Simulation summary

Experiment gives BaMg2Bi2 (P-3m1) a volume of 33.63 Å³/atom (diffraction). At the r²SCAN level, BaMg₂Bi₂ (P3̄m1, trigonal) shows a volume of 34 Å³ per atom.